Computed values

compound & symmetry & case & theory & remark & result & lab value \\
\hline
orthorhombic FeZrH2 & Cmcm, No. 63 & - & MACE-MPA-0 (machine-learned potential) & - & elastic Debye temperature θD 442.5 K & - \\
rhombohedral MgAlInO4 & R3m, No. 160 & - & DFT (LDA) & - & me* 0.30 m_e & - \\
HfSiCN & R3m & - & DFT-PBEsol & - & lowest zone-center optical phonon frequency (negative if imaginary) 176.9 cm-1 & - \\
orthorhombic Ni2CoFe & Pmmm, No. 47 & (001) biaxial strain, ε = -3% & DFT (r2SCAN) & - & N(E) within ~0.2 eV of EF 0.628 states/eV per atom; Fermi-surface average of vF 3.870 10⁵ m/s; spin polarization ratio near the Fermi energy -59.49 %; largest atomic spin magnetic moment 2.866 μ_B & - \\
VW2N3 & P-6m2 & - & DFT (LDA) & - & theoretical band gap 0.00 eV & - \\
NbTaPdS6 & - & two-dimensional (2D) nanosheet & DFT (r2SCAN) & doubtful: it includes the strain energy of another functional's geometry & formation energy -0.94 eV atom⁻¹ & - \\
trigonal Sn6Cu5Au & P-3m1, No. 164 & at 8 GPa & r2SCAN+rVV10 & - & N(E) within ~0.4 eV of EF 0.280 states/eV per atom & - \\
orthorhombic ZnHg2MgO4 & Pmmm, No. 47 & at 3 GPa & WC & - & N(E) within ~0.2 eV of EF 0.158 states/eV per atom & - \\
chalcopyrite CGSe & - & (001)-plane biaxial strain: +3%, cell clamped out of plane & DFT-PBE & - & lowest zone-center optical phonon frequency (negative if imaginary) 63.30 cm-1 & - \\
orthorhombic Sb3InO4Se2 & Amm2, No. 38 & at 8 GPa & DFT-PBEsol & - & N(E) within ~0.2 eV of EF 0.078 states/eV per atom & - \\
wurtzite indium monoantimonide & - & (0001) biaxial strain, ε = -1% & DFT-PBE & - & theoretical band gap 0.00 eV & unstrained InSb (ZnS type, F-43m): band gap = 0.17 eV (298 K) \\
hexagonal ordered W0.5Mo0.5Se2 & P-6m2, No. 187 & (0001) biaxial strain, ε = +1.6% & GW (G0W0@PBE) & doubtful & theoretical band gap 0.92 eV & W0.5Mo0.5Se2 (monolayer, P63/mmc): optical gap = 1.57 eV (monolayer, 300 K, photoluminescence) \\